rSCAN run on 2H-MoS2 (P63/mmc), under +1% of biaxial strain in the (0001) plane finished: calculated largest energy gap near the Fermi level = 0.826 eV, calculated energy of the lowest unoccupied state relative to the highest occupied state = 0.826 eV
MACE-MPA-0 (machine-learned potential) run on GeO4Zr (Pmn2_1, no. 31) finished: cell volume per atom = 18.8 Å³ per atom [observed: GeO4Zr (I41/a): volume = 10.41 Å³/atom (diffraction)]
PBE run on HfS2Se2Ti (Pm, no. 6), sheet, number of layers: 2 (remark: doubtful) finished: mean density of states in a window of roughly ±0.2 eV centred on E_F = 0.118 states/eV per atom
PBEsol run on Ge2O8SiTi (Pmmn, no. 59) finished: hole conductivity effective mass (directional harmonic mean) = 1.478 m_0
mBJ run on ordered Sc0.5In0.5N (R-3m, no. 166), Ti_Sc, on 1 of 7 sublattice sites (remark: doubtful) finished: total spin moment m_s of the cell = 1 μ_B, maximum site-projected spin moment = 0.760 μ_B
PBE run on AgAu5 (C2/m, no. 12) finished: ΔH_f = -0.03 eV atom⁻¹
PBE run on Sb3ScTe6, sheet (remark: doubtful: the cell and its end members may not have kept one structure) finished: alloy formation energy referenced to the corresponding Sc2Te3 and Sb2Te3 sheets = -2.103 meV per atom
rev-vdW-DF2 run on Al3In2N6Sc (Cm, no. 8) finished: calculated band gap E_g = 1.67 eV
PET-OMat-S (machine-learned potential) run on CuZn (R-3m), Al substituting for Zn, 1 in 16 finished: substitution energy = -0.14 eV
PBE run on O3SnZn (C2/m, no. 12), (001) slab, 7.6 Å thick layer finished: surface energy γ = 0.77 J/m2
MS2 run on CrSe4Ta (Pmn2_1, no. 31) finished: calculated band gap E_g = 0.00 eV
r2SCAN run on GaTe, sheet finished: electron affinity = 3.71 eV
PBE run on pyrite-type RuTe2, Bi_Te, on 1 of 16 sublattice sites finished: calculated energy of the lowest unoccupied state relative to the highest occupied state = 0.000 eV
HSE06@PBE run on GeHf2O8Si (I-4, no. 82) finished: calculated largest energy gap near the Fermi level = 6.423 eV, calculated energy of the lowest unoccupied state relative to the highest occupied state = 6.423 eV
PBEsol run on GaP (R-3m, no. 166), Ge_P, +0.75% biaxial strain in the (0001) plane, 1/14 doping finished: substitution energy = 1.11 eV
r2SCAN+rVV10 run on GeMoSi3W (Amm2, no. 38), (010) slab, 4.6 Å thick layer finished: E_vac − E_F = 4.50 eV
PBE run on Ga5P2As3 (R3m), Si substituting for As (site 2 of 3), 1 in 12 (remark: doubtful: it includes the strain energy of another functional's geometry) finished: substitution energy = 1.35 eV
PBEsol run on AlAs3In2 (Cm, no. 8), Pb_Al, on 1 of 5 sublattice sites finished: a-axis lattice constant = 7.354 Å, cell length b = 12.76 Å, lattice constant c = 4.250 Å, average distance from the dopant site to its 4 nearest neighbors = 2.752 Å, lattice volume change on a per-atom basis = 3.208 %
PET-OMat-S (machine-learned potential) run on ZrWTe8 (P422) (remark: without LO-TO splitting) finished: ω_max(Γ) = 200 cm-1
HSE06 run on In6Te5S, sheet (remark: doubtful) finished: electron affinity = 3.82 eV
HSE06 run on CdSeTeZn (R3m, no. 160), (11-20) slab, 4.3 Å thick layer finished: E_vac − E_VBM = 6.07 eV
PBEsol run on GaInS3 (R3c, no. 161) finished: a-axis lattice constant = 6.362 Å, lattice constant c = 17.03 Å, mass density = 4.685 g/cc, In–neighbour distance averaged over the 6 closest atoms = 2.605 Å
PBEsol run on alpha-cristobalite SiO2 (P41212), (100) surface, 7.6 Å film finished: electron affinity = 2.42 eV [observed: SiO2 (amorphous): electron affinity = 0.9 eV (300 K, approximate)]
optB88-vdW run on S2Se2SnTi (C2/m, no. 12), sheet, 1 monolayer finished: E_vac − E_F = 6.06 eV